Computed values

crystal, space group, case, functional, theoretical smallest direct gap [eV], observed
monoclinic scandium aluminum oxide ScAlO₃, C2/m, at the lattice parameters of GaAlO₃, GGA-PBEsol, 4.146, -
Cd2F3Cl, R3m, at 2 GPa, PBE0@PBE, 4.891, -
SnSSe, -, 2D sheet, HSE06, 1.202, -
BAlN2, P-4m2, -, HSE06, 4.391, -
Na2CuCl3, P-3m1, -, HSE06+D3(BJ), 3.658, -
InGa2AlO6, R3, -, GGA-PBEsol, 2.704, -
trigonal titanium oxide TiO₂, P3₁21, at the lattice parameters of GeO₂, HSEsol, 5.296, "unstrained TiO2 (anatase, I41/amd): smallest direct gap = 3.5 eV"
TlCuO, Cmcm, on the lattice of CsCuO, PBE0, 2.539, -
tetragonal potassium lanthanum tin oxide KLaSn₂O₆, P4/mmm, -, HSE06@PBE, 4.102, -
orthorhombic zirconium titanium oxide ZrTiO₄, Cmmm, "+2% biaxial strain in (001), no Poisson relaxation", HSE06, 3.691, "unstrained ZrTiO4 (alloy, Pbcn): band gap = 3.65 eV (diffuse reflectance at room temperature)"
monoclinic MgCdCu₄Si₂Se₈, Pm, -, GGA-PBE, 0.755, -
Sc2InGaO6, R3, -2% biaxial strain in the (11-20) plane, GGA-PBE, 3.972, -
Ge3SiO8, P2, -, HSE06@PBE, 4.375, -
rhombohedral indium gallium aluminum arsenide In₂GaAl₂As₅, R3m, -, PBE+D3(BJ), 0.161, -
tetragonal HfGeO₄, P-42₁m, +1.2% biaxial strain parallel to (001), PBE0@PBE, 4.971, -
monoclinic rubidium gallium aluminum oxide Rb₆GaAlO₆, Cm, -1.2% biaxial strain parallel to (001), HSE06@PBE, 4.039, -
hexagonal WMoS₂Se₂, P-6m2, -1.5% biaxial strain parallel to (0001), HSE06, 1.167, "WMoS2Se2 (alloy, P63/mmc): optical gap = 1.74 eV (nanostructure, UV-Vis absorbance)"
rhombohedral CsBe₂BO₃F₂, R32, -, r2SCAN+D3(BJ), 6.882, optical gap = 8.23 eV (UV absorption edge)
monoclinic cadmium zinc sulfide Cd₅ZnS₆, Cm, -, PBE0@PBE, 2.869, -
orthorhombic lead titanium oxide PbTiO₃, Amm2, at the lattice parameters of BaTiO₃, GW (G₀W₀@PBE), 3.965, -
rhombohedral scandium aluminum oxide ScAl₃O₆, R3, -, GW (G₀W₀@PBEsol), 7.917, -
1T-PtS₂, P-3m1, at the lattice parameters of PtSe₂, LDA, 0.457, -
monoclinic W₄S₅Se₃, Pm, +2% biaxial strain parallel to (001), GW (G₀W₀@PBE), 1.705, -
rhombohedral Al₂PAs, R3m, +3% biaxial strain parallel to (0001), GW (G₀W₀@PBE), 2.441, -